| crystal | space group | case | functional | cell volume per atom [A^3/atom] | expt. |
|---|---|---|---|---|---|
| tetragonal Ba3ZnP2Te | P4/mmm, No. 123 | - | PBE | 36.7 | - |
| monoclinic Ir2CoAl3 | C2/m, No. 12 | - | PBEsol | 12.8 | - |
| HfSc3N4 | Pm-3m | +3% uniaxial strain along [001] | MACE-MPA-0 (machine-learned potential) | 11.6 | - |
| hexagonal InScO3 | P6_3/mmc, No. 194 | under biaxial strain of +1% in the (0001) plane | MACE-MPA-0 (machine-learned potential) | 13.3 | - |
| orthorhombic BaCu2SnSe4 | Ama2, No. 40 | under biaxial strain of -0.8% in the (100) plane | PET-OMAD-S (machine-learned potential) | 25.5 | unstrained BaCu2SnSe4 (Ama2): volume 26.37 Å³/atom (298 K, diffraction) |
| hexagonal Hf5Si3 | P6_3/mcm, No. 193 | - | SevenNet-l3i5 (machine-learned potential) | 18.6 | - |
| simple cubic Sb | - | at 1.5 gigapascals | RPBE | 29.9 | Sb (Pm-3m) at ambient pressure: volume 31.55 Å³/atom (diffraction) |
| monoclinic ScCu3In2O6 | C2/m, No. 12 | +1.5% strain applied along the [010] axis | SevenNet-l3i5 (machine-learned potential) | 13.9 | - |
| zinc-blende AlP | - | - | PBE | 20.9 | - |
| rhombohedral ordered Mg0.4Cd0.2Zn0.4O | R3m, No. 160 | - | PET-OMAD-S (machine-learned potential) | 12.6 | - |
| ε-InSe | - | under biaxial strain of +1% in the (0001) plane | CHGNet 0.3.0+D3(BJ) (machine-learned potential) | 29.3 | - |
| trigonal TiMoC | P3m1, No. 156 | - | PBEsol | 12.4 | - |
| InGaPAs | P3m1 | - | PET-OMAD-S (machine-learned potential) | 24.1 | - |
| tetragonal BaSr2Nb3O9 | P4/mmm, No. 123 | - | SevenNet-0 (machine-learned potential) | 13.9 | - |
| orthorhombic LuGaYN3 | Imm2, No. 44 | at 6 gigapascals | PET-OMat-S (machine-learned potential) | 12.4 | - |
| sylvanite (AuAgTe4) | - | +1.5% strain applied along the [010] axis | PBEsol | 27.1 | unstrained AuAgTe4 (P2/c): volume 27.76 Å³/atom (diffraction) |
| Au | - | - | EAM (force field) | 17.9 | volume 16.88 Å³/atom (293 K, diffraction) |
| CaCu5-type GdCu5 | - | under biaxial strain of +2% in the (0001) plane | PBEsol | 14.8 | unstrained GdCu5 (P6/mmm): volume 14.93 Å³/atom (diffraction) |
| rhombohedral CsGeCl3 | R3m | +0.75% biaxial strain in the (0001) plane | PBE | 33.9 | - |
| hexagonal TiMoN2 | P-6m2, No. 187 | - | PBEsol | 9.7 | - |
| trigonal In2Al4NSb5 | P3m1, No. 156 | - | LDA | 27.1 | - |
| orthorhombic TaAl2 | Cmmm, No. 65 | - | PET-OMAD-S (machine-learned potential) | 15.8 | - |
| S | P3221 | - | MACE-MPA-0+D3(BJ) (machine-learned potential) | 25.7 | S (Fddd): volume 25.52 Å³/atom (diffraction) |
| hexagonal TaZrC2 | P-6m2, No. 187 | at 6 gigapascals | LDA | 13.3 | - |